Ba3Al2Si2 (space group Immm), under biaxial strain of +1.5% in the (100) plane; GGA-PBE; volume per atom: 32.4 Å^3/atom [observed: unstrained Ba3Al2Si2 (Immm): volume = 29.86 Å³/atom (diffraction)]
Hf2TiSiO8 (space group I-4m2); MACE-MPA-0+D3(BJ) (machine-learned potential); volume per atom: 11.6 Å^3/atom
CaCd2ZnO4 (space group P3m1); GGA-PBEsol; volume per atom: 15.3 Å^3/atom
SnHfO4 (space group Cmmm); r²SCAN; volume per atom: 12.3 Å^3/atom
TiNbN2 (space group P4/mmm), -0.5% uniaxial strain along [110]; rev-vdW-DF2; volume per atom: 10.2 Å^3/atom
GeSi3 (space group P-4m2); PET-MAD-S 1.6 (machine-learned potential); volume per atom: 20.8 Å^3/atom
Li2SbNbO6 (space group P4/m); GGA-PBEsol; volume per atom: 11.2 Å^3/atom
GaAs (space group P63/mmc); rSCAN; volume per atom: 19.1 Å^3/atom [observed: GaAs (F-43m): volume = 22.59 Å³/atom (diffraction)]
Sn2Si3 (space group Imm2); MACE-MPA-0 (machine-learned potential); volume per atom: 25.8 Å^3/atom
Mo12Pt2AgAl (space group P2/m), under biaxial strain of -1% in the (010) plane; MACE-MPA-0 (machine-learned potential); volume per atom: 15.6 Å^3/atom
TlCuMnN2 (space group P-4m2); GGA-PBEsol; volume per atom: 15.5 Å^3/atom
copper aluminum telluride (space group I-42d); PW91; volume per atom: 28.6 Å^3/atom
Zr2Al3C4 (space group P6_3/mmc), -1% strain applied along the [11-20] axis; MACE-MPA-0 (machine-learned potential); volume per atom: 12.0 Å^3/atom
GeSiO4 (space group Cmmm), +1.2% strain applied along the [001] axis; MACE-MPA-0 (machine-learned potential); volume per atom: 8.9 Å^3/atom
InGaSb2 (space group R-3m); PET-MAD-S 1.6 (machine-learned potential); volume per atom: 25.8 Å^3/atom
carbon dioxide (space group P6_222); GGA-PBE; volume per atom: 8.3 Å^3/atom [observed: CO2 (Pa-3): volume = 14.82 Å³/atom (150 K, diffraction)]
elemental silicon (space group Pm-3m), 10 GPa; GGA-PBE; volume per atom: 15.0 Å^3/atom [observed: Si (Fd-3m) at ambient pressure: volume = 20.02 Å³/atom (298 K, diffraction)]
HfZrTi2Si8 (space group Amm2); r²SCAN; volume per atom: 15.3 Å^3/atom
TiRuO3 (space group R-3); PBE+U; volume per atom: 10.7 Å^3/atom
KTlIn2C2 (space group P-6m2); GGA-PBE; volume per atom: 22.4 Å^3/atom
ZrSnS2Se2 (space group Pm), under biaxial strain of +1.2% in the (100) plane; PBE+D3(BJ); volume per atom: 24.2 Å^3/atom
Fe2Co3Ni3 (space group Pmmm); MEAM (force field); volume per atom: 11.2 Å^3/atom
MnFePdPt (space group Pmm2); GGA-PBEsol (remark: not the ground state); volume per atom: 13.8 Å^3/atom
ScIn4GaN6 (space group P3m1), under biaxial strain of +1.5% in the (0001) plane; SevenNet-0 (machine-learned potential); volume per atom: 15.3 Å^3/atom